Computed values

## K2TaNbO6 (P4/mmm), +1% biaxial strain in the (110) plane
PET-MAD-S 1.6 (machine-learned potential) results
E(ε) − E(0): 2.705 meV per atom
average in-plane stress (tensile positive): 3.355 GPa

## rock-salt GeSe (No. 225), 1 GPa
TPSS results
volume: 21 Å3/atom
experiment: GeSe (Pnma) at ambient pressure: volume = 22.91 Å³/atom (diffraction)